DFT results

orthorhombic Cs₂CdGe₃Se₈ (P2₁2₁2₁) was studied in PBE0, where its calculated least direct gap equals 3.33 eV. Experimentally, it has a band gap of 2.49 eV (orthorhombic).
Sr3Cu2Sc2O5S2 (I4/mmm) (on the r2SCAN structure) was studied in r²SCANh, where its calculated least direct gap equals 3.02 eV. Measurements on it find a band gap of 3.1 eV.
K2Ca(CO3)2 (R-3m) was studied in BLYP, where its calculated least direct gap equals 4.26 eV.
Within PBE0, alpha-germanium monotelluride is found to have a calculated least direct gap of 1.60 eV.
Cs2ZnGe3Se8 (P212121) was studied in PBE0, where its calculated least direct gap equals 3.17 eV. In the lab, Cs2ZnGe3Se8 (P212121) shows a band gap of 2.31 eV (orthorhombic).
NaCl-type barium selenide (on the r2SCAN+rVV10 structure) was studied in DD-r²SCANH with spin-orbit coupling, where its calculated least direct gap equals 3.55 eV. In experiments on it, the smallest direct gap is 3.66 eV (NaCl type, single crystal, 2 K, direct gap at X point).
Within B3LYP, CdP4 (P21/c) is found to have a calculated least direct gap of 1.95 eV. When CdP4 (P21/c) is measured, the band gap is 0.91 eV.
wurtzite magnesium telluride was studied in PBE0, where its calculated least direct gap equals 3.95 eV. Measurements on it find a band gap of 3.49 eV (β, wurtzite, direct).
Within HSE06, corrected for spin-orbit coupling, rutile lead(IV) oxide is found to have a calculated least direct gap of 0.45 eV.
Within an optimally tuned hybrid with spin-orbit coupling, monoclinic BGSe (Pc) (on the r2SCAN+rVV10 structure) is found to have a calculated least direct gap of 3.03 eV. Measurements on it find a band gap of 2.73 eV.
Within HSE, body-centered cubic silver(I) phosphate is found to have a calculated least direct gap of 1.92 eV.
Within r²SCAN0, tetragonal thallium indium ditelluride (I4/mcm) (on the r2SCAN+rVV10 structure) is found to have a calculated least direct gap of 1.92 eV.
orthorhombic cobalt gallate (Imma) was studied in BEEF-vdW, where its calculated least direct gap equals 0.13 eV.
tetragonal Mn₃Ta₂O₈ (I4₁/a) (on the r2SCAN+U structure) was studied in LAK, where its calculated least direct gap equals 2.62 eV.
tetragonal potassium tetrahydroborate was studied in HSEsol, where its calculated least direct gap equals 7.19 eV.
Within HSEsol, cubic cesium trichlorostannate (Pm3̄m) is found to have a calculated least direct gap of 1.06 eV. Experimentally, it has a band gap of 2.83 eV (cubic perovskite, powder, 300 K, UV-visible diffuse reflectance).
Within HISS, orthorhombic Ba₂YInSe₅ (Cmc2₁) (on the r2SCAN+rVV10 structure) is found to have a calculated least direct gap of 2.40 eV. Measurements on it find a band gap of 2.31 eV (powder, diffuse reflectance).
Within optB88-vdW, xenotime terbium orthophosphate (remark: 4f levels left out) is found to have a calculated least direct gap of 5.97 eV.
KAg2SbS3 (P-1) was studied in r²SCAN0, where its calculated least direct gap equals 3.63 eV.
monoclinic lanthanum vanadate was studied in vdW-DF-cx, where its calculated least direct gap equals 3.61 eV.
Within DD-RSH-CAM with spin-orbit coupling, orthorhombic bismuth tantalate (on the r2SCAN structure) is found to have a calculated least direct gap of 5.01 eV. As measured, BiTaO4 (P-1) has a band gap of 3.06 eV (powder, UV-vis diffuse reflectance).
Within rVV10, rhombohedral potassium metaborate (R3̄c) is found to have a calculated least direct gap of 4.00 eV.
NaCl-type strontia was studied in HSE, where its calculated least direct gap equals 4.89 eV. Experiment gives SrO (Fm-3m) a smallest direct gap of 5.79 eV (at X, at an unstated temperature, by optical measurements, on a single crystal).
Within PBE+D3, Sr2Nb2O7 (Cmc21) is found to have a calculated least direct gap of 3.03 eV. Experimentally, it has a band gap of 3.9 eV (layered perovskite).